First-principles data

Compound	Space group	Case	Theory	Remark	Result	observed
Mg2CdSe3	Cc	I substituting for Se (site 2 of 3), 1 in 18	DFT-r2SCAN	-	cell parameter a 7.425 Å; cell length b 12.84 Å; unit cell dimension c 7.450 Å; average of the 4 shortest interatomic distances from the doping site 2.986 Å; relative change in volume per atom 2.842 %	-
Mg₄IrZn	I4/m, tetragonal	substitutional Ag on the Ir site (Ag_Ir), 1 in every 10 substituted	DFT-r2SCAN	-	cell parameter a 6.485 Å; unit cell dimension c 10.99 Å; average of the 10 shortest interatomic distances from the doping site 2.785 Å; relative change in volume per atom 0.696 %	-
FePt₂Ni	P4/mmm, tetragonal	-	DFT-r2SCAN	-	cell parameter a 3.857 Å; unit cell dimension c 3.638 Å	a = 3.871, c = 3.635 Å (ferronickelplatinum)
Hf3ZrS2Se6	P3m1	N substituting for S (site 1 of 2), 1 in 8	r²SCAN+D3(BJ)	-	cell parameter a 3.716 Å; unit cell dimension c 24.27 Å; average of the 3 shortest interatomic distances from the doping site 2.070 Å; relative change in volume per atom -1.771 %	-
Mg₈LaZn₄	C2/m, monoclinic	substitutional Al on the Mg site (Al_Mg) (12-fold site), 1 in every 16 substituted	DFT-r2SCAN	-	cell parameter a 11.16 Å; cell length b 9.807 Å; unit cell dimension c 5.433 Å; average of the 12 shortest interatomic distances from the doping site 2.999 Å; relative change in volume per atom -1.450 %	-
YIr₃B₂	P6/mmm, hexagonal	substitutional N on the B site (N_B), 1 in every 12 substituted	DFT-PBEsol	-	cell parameter a 5.460 Å; unit cell dimension c 3.105 Å; average of the 6 shortest interatomic distances from the doping site 2.280 Å; relative change in volume per atom 0.668 %	-
Bi₂S₃O₁₂	C2/c, monoclinic	-	DFT-r2SCAN	-	cell parameter a 17.42 Å; cell length b 6.808 Å; unit cell dimension c 8.348 Å; cell angle beta (conventional cell) 101.5 °	a = 17.338, b = 6.778, c = 8.31 Å (X-ray powder diffraction, on the paper's own axes)
Mg₃NbFe₈	Cm, monoclinic	substitutional Cu on the Fe site (Cu_Fe) (site 3 of 4), 1 in every 24 substituted	DFT-r2SCAN	-	cell parameter a 8.549 Å; cell length b 4.914 Å; unit cell dimension c 8.512 Å; average of the 6 shortest interatomic distances from the doping site 2.491 Å; relative change in volume per atom 0.333 %	-
CsNiCl3-type RbCoCl₃	-	-	DFT-HSE06	-	cell parameter a 7.127 Å; unit cell dimension c 6.040 Å; theoretical density 3.135 g/cm³; mean distance to the closest neighbouring atom 2.678 Å; shortest nearest-neighbor distance 2.456 Å	a = 6.999, c = 5.996 Å (hexagonal, CsNiCl3 type, single crystal, single-crystal X-ray diffraction)
RhPtPd₂Ga₂	Pmc2₁, orthorhombic	-	DFT-r2SCAN	-	cell parameter a 4.072 Å; cell length b 7.728 Å; unit cell dimension c 5.511 Å; theoretical density 12.45 g/cm³; mean distance to the closest neighbouring atom 2.537 Å; shortest nearest-neighbor distance 2.515 Å	-
CdHg2SeO6	P-1	Cl substituting for O (site 1 of 6), 1 in 24	DFT-HSE06	-	cell parameter a 6.941 Å; cell length b 7.165 Å; unit cell dimension c 7.743 Å; mean distance between the dopant and the closest atom 2.538 Å; relative change in volume per atom 3.949 %	-
Zr2TiPd2Ni2As4	P1	-	DFT-r2SCAN	-	cell parameter a 3.835 Å; cell length b 6.456 Å; unit cell dimension c 7.376 Å	-
Sc3Ir2CoSn3	P-62m	Ti substituting for Sc, 1 in 9	DFT-r2SCAN	-	cell parameter a 7.548 Å; unit cell dimension c 3.257 Å; average of the 13 shortest interatomic distances from the doping site 2.986 Å; relative change in volume per atom -1.067 %	-
SrAuP	I-4m2, tetragonal	-	DFT-r2SCAN	-	cell parameter a 4.319 Å; unit cell dimension c 14.98 Å; theoretical density 7.497 g/cm³; mean distance to the closest neighbouring atom 2.697 Å; shortest nearest-neighbor distance 2.320 Å	-
Zr₅C₃N₂	C2/m, monoclinic	substitutional Mo on the Zr site (Mo_Zr) (site 3 of 3), 1 in every 15 substituted	DFT-r2SCAN	-	cell parameter a 5.690 Å; cell length b 3.285 Å; unit cell dimension c 13.53 Å; average of the 6 shortest interatomic distances from the doping site 2.301 Å; relative change in volume per atom -1.292 %	-
HfAlC2	P4/mmm	Sn substituting for Al, 1 in 8	DFT-r2SCAN	-	cell parameter a 3.211 Å; unit cell dimension c 4.503 Å; average of the 6 shortest interatomic distances from the doping site 2.337 Å; relative change in volume per atom 1.770 %	-
MgY3Cu8	Cm	Ag substituting for Cu (site 3 of 4), 1 in 24	DFT-r2SCAN	-	cell parameter a 8.941 Å; cell length b 5.170 Å; unit cell dimension c 8.995 Å; average of the 12 shortest interatomic distances from the doping site 2.872 Å; relative change in volume per atom 1.259 %	-
zircon-type LuVO₄	I4₁/amd, tetragonal	substitutional Pb on the Lu site (Pb_Lu), 1 in every 6 substituted	DFT-PBEsol	-	cell parameter a 7.039 Å; unit cell dimension c 6.223 Å; average of the 8 shortest interatomic distances from the doping site 2.405 Å; relative change in volume per atom 1.702 %	-
MgRh₂In	Fm-3m, cubic	substitutional Ag on the Mg site (Ag_Mg), doped with 12.5% silver	DFT-r2SCAN	-	cell parameter a 6.303 Å; average of the 8 shortest interatomic distances from the doping site 2.751 Å; relative change in volume per atom 0.287 %	-
Ni6CuAl5	Immm	Fe substituting for Ni (next to 6 Al, 2 Cu and 6 Ni), 16.7% Fe	DFT-PBEsol	-	cell parameter a 4.033 Å; cell length b 5.666 Å; unit cell dimension c 12.09 Å; average of the 14 shortest interatomic distances from the doping site 2.623 Å; relative change in volume per atom -0.383 %	-
WMoRu6	P-3m1	-	DFT-r2SCAN	-	cell parameter a 5.464 Å; unit cell dimension c 8.668 Å; theoretical density 13.13 g/cm³; mean distance to the closest neighbouring atom 2.677 Å; shortest nearest-neighbor distance 2.676 Å	-
MgScInS4	Imma	O substituting for S (next to 1 In, 1 Mg and 2 Sc), 1 in 16	DFT-r2SCAN	-	cell parameter a 7.414 Å; cell length b 7.496 Å; unit cell dimension c 10.65 Å; average of the 4 shortest interatomic distances from the doping site 2.278 Å; relative change in volume per atom -3.232 %	-
Ga4Al3P3Sb4	R3m	Si substituting for P (site 3 of 3), 8.33% Si	DFT-r2SCAN	-	cell parameter a 4.140 Å; unit cell dimension c 71.57 Å; average of the 4 shortest interatomic distances from the doping site 2.442 Å; relative change in volume per atom 0.163 %	-
Na₂TlInS₄	P2/m, monoclinic	substitutional As on the S site (As_S) (next to 2 In, 3 Na and 1 Tl), 1 in every 16 substituted	DFT-r2SCAN	-	cell parameter a 6.681 Å; cell length b 3.933 Å; unit cell dimension c 7.038 Å; average of the 6 shortest interatomic distances from the doping site 2.895 Å; relative change in volume per atom 1.278 %	-
BaCaFeN₂	C2/m, monoclinic	-	DFT-r2SCAN	not the ground state	cell parameter a 12.57 Å; cell length b 4.976 Å; unit cell dimension c 8.325 Å; theoretical density 4.405 g/cm³; mean distance to the closest neighbouring atom 2.129 Å; cell angle beta (conventional cell) 130.8 °	-
TiCrAl₆	P4/mmm, tetragonal	-	DFT-r2SCAN	-	cell parameter a 3.824 Å; unit cell dimension c 8.284 Å	-
Sc₉In₃N₂	P-3m1, trigonal	-	DFT-r2SCAN	-	cell parameter a 6.347 Å; unit cell dimension c 7.791 Å	-
In₃AlN₃As	Pm, monoclinic	substitutional Te on the As site (Te_As), 1 in every 4 substituted	DFT-r2SCAN	-	cell parameter a 5.530 Å; cell length b 3.561 Å; unit cell dimension c 7.342 Å; average of the 4 shortest interatomic distances from the doping site 2.834 Å; relative change in volume per atom 2.987 %	-
L12 CrNi3	Pm-3m	-	DFT-r2SCAN	-	cell parameter a 3.526 Å	-
MnIr₃	P-6m2, hexagonal	substitutional Cu on the Mn site (Cu_Mn), 1 in every 9 substituted	DFT-r2SCAN	-	cell parameter a 2.695 Å; unit cell dimension c 8.524 Å; average of the 12 shortest interatomic distances from the doping site 2.648 Å; relative change in volume per atom 0.331 %	-
La₄Zn₃Ga	R-3m, rhombohedral	-	DFT-r2SCAN	-	cell parameter a 5.312 Å; unit cell dimension c 26.06 Å; theoretical density 6.425 g/cm³; mean distance to the closest neighbouring atom 3.235 Å; shortest nearest-neighbor distance 3.216 Å	-
RuAsSe	P2₁/c, monoclinic	substitutional Br on the Se site (Br_Se), 1 in every 12 substituted	DFT-r2SCAN	-	cell parameter a 6.130 Å; cell length b 6.090 Å; unit cell dimension c 6.183 Å; average of the 4 shortest interatomic distances from the doping site 2.567 Å; relative change in volume per atom 0.813 %	-